First-principles data

## BeBrCl (Pbam, no. 55)
PBE+D3(BJ) results
volume: 24.5 Å³/atom

## CSi9 (I-4m2)
GFN1-xTB (tight binding) results
volume: 19.4 Å³/atom

## Ga2InYO6 (P-3m1, no. 164)
DFT (PBEsol) results
volume: 11.9 Å³/atom

## fcc Pd
revTPSS results
volume: 14.6 Å³/atom
experiment: volume = 14.71 Å³/atom (diffraction)

## CdYCsSe3 (Cmcm, no. 63), ε_biax = -2% in the (010) plane
AM05 results
volume: 30.9 Å³/atom
experiment: unstrained CdYCsSe3 (Cmcm): volume = 30.91 Å³/atom (153 K, diffraction)

## Fe (I4/mmm, no. 139), under uniaxial strain of -1.2% in the [001] direction
EAM (force field) results
volume: 11.7 Å³/atom
experiment: unstrained Fe (Im-3m): volume = 11.64 Å³/atom (10 K, diffraction)

## zinc-blende SiC
DFT (PBE) results
volume: 10.5 Å³/atom
experiment: volume = 10.35 Å³/atom (diffraction)

## Al2MgCSi (P3m1, no. 156), at p = 3 GPa
DFT (PBE) results
volume: 14.9 Å³/atom

## CdAu3 (Fm-3m, no. 225)
DFT (PBEsol) results
volume: 17.8 Å³/atom
experiment: CdAu3 (P4/mmm): volume = 17.46 Å³/atom (diffraction)

## Mo3TaS8 (P-6m2, no. 187), ε_biax = +4.5% in the (0001) plane
PBE+D3(BJ) results
volume: 19.0 Å³/atom

## PdBaO2 (P4/mmm, no. 123)
r2SCAN meta-GGA results
volume: 15.9 Å³/atom

## Sn4Cu3Au (P-3m1, no. 164)
DFT (PBE) results
volume: 20.4 Å³/atom

## TiSnSr2O6 (Pmm2, no. 25)
DFT (PBEsol) results
remark: doubtful
volume: 12.6 Å³/atom

## Al7Ir (C2/m, no. 12), at p = 3 GPa
PET-MAD-S 1.6 (machine-learned potential) results
volume: 14.5 Å³/atom

## cubic perovskite AlYO3 (Pm-3m, no. 221)
RPBE results
volume: 10.4 Å³/atom
experiment: AlYO3 (P63/mmc): volume = 12.34 Å³/atom (diffraction)

## Ga4Se3S (R3m), -1.6% biaxial strain in the (0001) plane
PBE+D3(BJ) results
volume: 23.1 Å³/atom

## MoNbN2 (P63/mmc, no. 194), under uniaxial strain of +2.4% in the [0001] direction
MACE-MPA-0 (machine-learned potential) results
volume: 10.5 Å³/atom

## Ca2CuNiO6 (P4/mmm)
DFT (PBEsol) results
volume: 10.4 Å³/atom

## CSi3 (P-4m2, no. 115)
GFN1-xTB (tight binding) results
volume: 16.0 Å³/atom

## NiCoVSi3 (R3m, no. 160), under uniaxial strain of +2.4% in the [0001] direction
r2SCAN meta-GGA results
volume: 13.1 Å³/atom

## WZ InP
AM05 results
volume: 25.9 Å³/atom
experiment: InP (F-43m): volume = 25.41 Å³/atom (diffraction)

## SnCuAg2 (Pmn21, no. 31), ε_biax = -1.2% in the (001) plane
DFT (PBEsol) results
volume: 16.6 Å³/atom

## orthorhombic tridymite (SiO2) (C2221, no. 20)
Vashishta (force field) results
volume: 14.4 Å³/atom
experiment: volume = 15.08 Å³/atom (diffraction)

## Cd2BaP2 (P-3m1, no. 164), ε_biax = -1.6% in the (0001) plane
DFT (PBE) results
volume: 25.5 Å³/atom

## orthorhombic perovskite ScLaO3
DFT (PBE) results
volume: 13.6 Å³/atom
experiment: volume = 13.31 Å³/atom (diffraction)

## Hg2SeTe (Amm2, no. 38)
DFT (PBE) results
remark: doubtful
volume: 29.0 Å³/atom

## Mn3Fe13 (P4/mmm, no. 123), ε_biax = +0.75% in the (001) plane
MACE-MPA-0 (machine-learned potential) results
volume: 11.6 Å³/atom

## AlCuAgPt (Pmmm, no. 47), under uniaxial strain of +3.6% in the [001] direction
EAM (force field) results
remark: doubtful: it relaxed to a cell whose proportions differ from the given one's by over 8%
volume: 14.7 Å³/atom

## ReWS2Te2 (P-6m2, no. 187)
rev-vdW-DF2 results
volume: 21.6 Å³/atom

## B1 PbTe
DFT (PBE) results
volume: 35.4 Å³/atom
experiment: volume = 33.60 Å³/atom (diffraction)

## Sn2Sb2Se5 (Cm)
SevenNet-0 (machine-learned potential) results
volume: 29.8 Å³/atom

## 2H-WTe2 (P63/mmc)
DFT-LDA results
volume: 23.9 Å³/atom